According to HSE, GeB₂O₅ (space group P2₁) has a mean atomic volume of 9.9 Å^3/atom. According to r²SCAN+rVV10, Nd(NO₃)(OH)₂ (space group P1̄) has a mean atomic volume of 10.5 Å^3/atom. According to HSE, ZnMnS₂ (space group I4̄2d) has a mean atomic volume of 21.1 Å^3/atom. According to r²SCAN+rVV10, Tl₆Ti₂O₆S (space group P2₁/m) has a mean atomic volume of 21.4 Å^3/atom. At the r²SCAN+rVV10 level, Ba₂SbI (space group R3̄m) shows a mean atomic volume of 45.2 Å^3/atom. At the r²SCAN+U level, Zn₂Ni₃O₈ (space group P4₃32) shows a mean atomic volume of 10.0 Å^3/atom. When VPt3 (I4/mmm) is measured, the volume is 14.36 Å³/atom (diffraction). At the r²SCAN level, TiAl3-type VPt₃ shows a mean atomic volume of 14.7 Å^3/atom. Experimentally, LiVS2 (P-3m1) has a volume of 15.19 Å³/atom (diffraction). At the r²SCAN level, lithium vanadium disulfide (space group P31m) shows a mean atomic volume of 15.8 Å^3/atom. At the r²SCAN level, TlSr₂LaHf₂Zr₂O₁₂ (space group P1) shows a mean atomic volume of 13.9 Å^3/atom. According to r²SCAN+rVV10, CuGaGe₂P₄ (space group P4̄2m) has a mean atomic volume of 19.2 Å^3/atom. According to r²SCAN, La4Ir6O19 (space group I23) has a mean atomic volume of 12.8 Å^3/atom. At the r²SCAN level, Cu₂In₃Sn (space group Pn3̄m) shows a mean atomic volume of 21.1 Å^3/atom. Measurements on CdTiO3 (Pna21) find a volume of 11.03 Å³/atom (diffraction). At the r²SCAN level, ferroelectric perovskite cadmium titanium oxide (space group Pna2₁) shows a mean atomic volume of 11.0 Å^3/atom. According to r²SCAN, CaLa₂Si₂S₂ (space group R3̄m) has a mean atomic volume of 23.4 Å^3/atom. In experiments on CuNbO3 (C2/m), the volume is 13.54 Å³/atom (diffraction). At the HSE level, CuNbO₃ (space group R3̄c) shows a mean atomic volume of 11.0 Å^3/atom. At the r²SCAN+rVV10 level, BiInSe2 (space group C2) shows a mean atomic volume of 31.4 Å^3/atom.